| formula | symmetry | system | theory | remark | result | measured |
|---|---|---|---|---|---|---|
| CoFeMoPt | P4/mmm | periodic 2/2 multilayer | DFT (PBEsol) | - | crystallographic density D$_{x}$ 13.02 g/cm³; mean nearest-neighbor separation 2.597 angstrom; lattice constant a 3.724 angstrom; unit-cell parameter c 14.93 angstrom; average distance between Fe and its 12 nearest neighbours 2.596 angstrom; average distance between Mo and its 12 nearest neighbours 2.676 angstrom | - |
| AsMo$_{2}$P | Pmm2 | periodic 2/2 multilayer | DFT (r2SCAN) | - | cell volume per atom 15 A^3/atom | - |
| Cl$_{2}$LaPrS$_{2}$ | P4mm | periodic 1/1 multilayer | DFT (PBEsol) | - | heat of formation -2.2 eV atom⁻¹ | - |
| Ca$_{2}$Cu$_{2}$LaScSe$_{6}$ | Pm | periodic 1/1 multilayer | DFT (r2SCAN) | doubtful | direction-averaged hole mass m$_{h}$ (harmonic mean) 0.911 m_0 | - |
| CaGa$_{8}$La$_{2}$Mg | P$\bar{4}$m2 | periodic 2/2 multilayer | DFT (r2SCAN) | - | electronic density of states near the Fermi level (within about 0.4 eV) 0.483 states/eV per atom | - |
| GaMo$_{3}$RhV$_{3}$ | R$\bar{3}$ | periodic 2/2 multilayer | TM | - | cell volume per atom 14 A^3/atom | - |
| ZrTiS2 | Pmmn | 2 + 2 superlattice | PET-MAD-S 1.6 (machine-learned potential) | - | heat of formation -1.7 eV atom⁻¹ | - |
| InSnCu2 | P-6m2 | 1 + 1 superlattice | DFT (PBEsol) | - | transverse sound velocity v$_{t}$ of the polycrystalline aggregate 2.016 km s⁻¹; elastic Debye temperature θ$_{D}$ 256.4 K | - |
| MgAuB4 | P6/mmm | 2 + 2 superlattice | DFT (r2SCAN) | - | crystallographic density D$_{x}$ 7.243 g/cm³; mean nearest-neighbor separation 2.022 angstrom; lattice constant a 3.053 angstrom; unit-cell parameter c 15.02 angstrom; average distance between Mg and its 12 nearest neighbours 2.462 angstrom; average distance between Au and its 12 nearest neighbours 2.694 angstrom | - |
| Cu$_{4}$GeSe$_{6}$Ti | Cm | - | DFT (PBEsol) | - | heat of formation -0.4 eV atom⁻¹ | - |
| Ba$_{2}$O$_{6}$TiZr | P4mm | periodic 1/1 multilayer | HLE17 | - | calculated bandgap 2.6 eV | Ba2O6TiZr (alloy, Pm-3m): band gap 3.3 eV (diffuse reflectance) |
| AgCuCoSn | Pmmm | - | DFT (r2SCAN) | - | cell volume per atom 15 A^3/atom | - |
| CY$_{5}$ | R$\bar{3}$m | - | DFT (r2SCAN) | - | heat of formation -0.2 eV atom⁻¹ | - |
| N$_{2}$NbSc | R3m | - | DFT (r2SCAN) | doubtful: the gap is so narrow that the bands may be inverted | electron band mass 0.70 m_0 | - |
| BaMg$_{2}$O$_{8}$Sr | C2 | periodic 1/1 multilayer | MACE-MPA-0 (machine-learned potential) | - | bulk modulus B$_{0}$ 85 GPa | - |
| BaNi$_{2}$Sn$_{2}$Sr | Cm | periodic 1/1 multilayer | DFT (PBEsol) | - | electronic density of states near the Fermi level (within about 0.4 eV) 0.546 states/eV per atom | - |